First-principles data

At the r²SCAN level, NaPF6 (space group P63/m) shows a cell volume per atom of 12.6 Å3/atom. As measured, NaPF6 (Fm-3m) has a volume of 13.79 Å³/atom (diffraction).
At the PBE level, tetragonal TlInSe2 shows a density of 6.64 g/cm^3, an energy above the lowest-energy combination of other phases of -34 meV per atom and an atomization energy per atom of 2.92 eV/atom. In the lab, TlInSe2 (I4/mcm) shows a density of 7.18 g/cm³ (tetragonal, single crystal, 293 K).